Computed values

Mo3WSe8 [Imm2, orthorhombic] (-0.8% equibiaxial strain in (010)) was studied in PBE+D3(BJ), where its volume equals 19.5 Å^3/atom.
Within rigid-ion Morse (force field), SnTiSr2O6 [I4/m, tetragonal] (+3% [001] uniaxial strain) is found to have a volume of 12.9 Å^3/atom.
Within rVV10, PbGeSe3 [P3m1, trigonal] is found to have a volume of 26.2 Å^3/atom.
MgCdSe2 [Aem2] was studied in PBEsol, where its volume equals 27.1 Å^3/atom.
MnIrO4 [Cmmm, orthorhombic] was studied in PBEsol (remark: not the ground state), where its volume equals 9.9 Å^3/atom.
Within SevenNet-0 (machine-learned potential), diamond cubic Sn is found to have a volume of 36.6 Å^3/atom. In the lab, it shows a volume of 34.19 Å³/atom (diffraction).
ZnMg [P4/mmm] was studied in PBE, where its volume equals 18.0 Å^3/atom.
Zr2SrBaO6 [P4/mmm, tetragonal] was studied in rigid-ion Morse (force field), where its volume equals 14.6 Å^3/atom.
Within PBEsol, SnO2 [Fd-3m, cubic] is found to have a volume of 29.0 Å^3/atom. As measured, SnO2 (P42/mnm) has a volume of 11.92 Å³/atom (diffraction).
PtSn2TiS8 [P2/m, monoclinic] (-2.25% [100] uniaxial strain) was studied in PBE+D3(BJ), where its volume equals 20.1 Å^3/atom.
Within PBEsol, Re2BiCsO8 [P-3m1, trigonal] (-1.5% equibiaxial strain in (0001)) is found to have a volume of 21.5 Å^3/atom.
Within PBE, Cr4TmSb2 [P4_2nm, tetragonal] is found to have a volume of 17.5 Å^3/atom.